trigonal NbHfCN (P3m1) by DFT (PBE) → volume 11.5 Å³/atom
monoclinic Ni₆Pd₃Fe₂Mn (Pm) by DFT (PBEsol) → volume 11.9 Å³/atom
tetragonal Pt₅CoFe₂ (P4/mmm) by EAM (force field) → volume 13.4 Å³/atom
trigonal HfTe₂ (P-3m1) by r2SCAN+rVV10 → density of states within about 0.2 eV of the Fermi level 0.147 states/eV per atom
hexagonal BiMn (P6₃/mmc), no spin by DFT (PBE) → lattice constant a 4.359 Å, lattice constant c 4.772 Å, density 11.16 g/cm³, mean distance to the nearest neighbour 2.586 Å; vs expt.: BiMn (NiAs type, P63/mmc): a = 4.3, c = 6.12 Å; BiMn (low-temperature phase (LTP), P63/mmc): density = 9.013 g/cm³ (calculated from unit cell)
monoclinic SnGe₄Si (P2₁) by SCAN → calculated smallest direct gap 0.145 eV
trigonal MoW₃Se₄Te₄ (P3m1) by rSCAN (remark: doubtful: it includes the strain energy of another functional's geometry) → formation energy -0.38 eV/atom
tetragonal Ni₂ThGe₂ (I4/mmm), +1.5% biaxial strain in the (001) plane by SevenNet-l3i5 (machine-learned potential) → energy relative to the unstrained cell 3.727 meV/atom, mean in-plane stress, positive in tension 2.340 GPa
Co6NiAg6Si2 (Fd-3m) by DFT (PBE) → largest spin moment on one atom 1.190 μB
MoNb2CN2 (P-6m2) by DFT (PBE) → density of states within about 0.2 eV of the Fermi level 0.311 states/eV per atom
tetragonal Sn₂STe (P4/mmm), on the lattice of Ge2STe by HSEsol → calculated band gap 0.00 eV
AlN (Fm-3m) by DFT (PBE) → Poisson's ratio (Hill average) 0.168, longitudinal speed of sound in a polycrystal 11.60 km/s, transverse speed of sound in a polycrystal 7.327 km/s, elastic Debye temperature 1177 K; vs expt.: AlN (P63mc): Poisson's ratio = 0.237 (isotropic average of measured elastic constants), longitudinal speed of sound = 10.8 km/s, transverse speed of sound = 6.396 km/s (single crystal, average of measured single-crystal elastic constants), Debye temperature = 1150 K (298 K)
rhombohedral GaIn₃S₆ (R3), +1.5% biaxial strain in the (0001) plane by MACE-MPA-0 (machine-learned potential) → energy relative to the unstrained cell 4.464 meV/atom, mean in-plane stress, positive in tension 2.163 GPa
monoclinic ZrLi₂O₃ (C2/c) by MACE-MPA-0+D3(BJ) (machine-learned potential) → volume 10.1 Å³/atom
trigonal GaScSb₂ (P3m1) by DFT (PBEsol) → formation energy -0.18 eV/atom
cubic ZnBa₂SeO₆ (Fm-3m) by DFT (PBE) → volume 13.3 Å³/atom
trigonal Al₃Ga₅Se₈ (P3m1), -1% biaxial strain in the (0001) plane by PBE+D3(BJ) → lowest optical phonon at the zone centre (negative if imaginary) 13.36 cm⁻¹
PtTe₂, two-dimensional structure, +2.25% uniaxial strain along a shortest lattice vector, other dimensions held by DFT (r2SCAN) → calculated band gap 0.85 eV
tetragonal Cu₂CN₂ (I4/mmm), -0.75% biaxial strain in the (100) plane by DFT (r2SCAN) → energy relative to the unstrained cell 0.736 meV/atom, mean in-plane stress, positive in tension -1.218 GPa
cubic Al₂Fe₃Ho₅ (I2₁3) by DFT (PBE) (remark: 4f levels left out) → calculated gap between filled and empty bands at the mesh's k-points, which can be wider than the band gap (0 if under 0.1 eV) 0.00 eV
trigonal Al₂GaAs₂Sb (P3m1) by DFT (PBE) → volume 25.9 Å³/atom
monoclinic Ti₄S₆TeSe (Pm) by r2SCAN+rVV10 → density of states within about 0.4 eV of the Fermi level 0.241 states/eV per atom
Cs2Ge2Br3I3 (Pmmm), at 1 GPa by MACE-MPA-0 (machine-learned potential) → volume 38.2 Å³/atom
monoclinic ZnMn₂CdSe₄ (Pm) by DFT (PBE) → largest spin moment on one atom 4.096 μB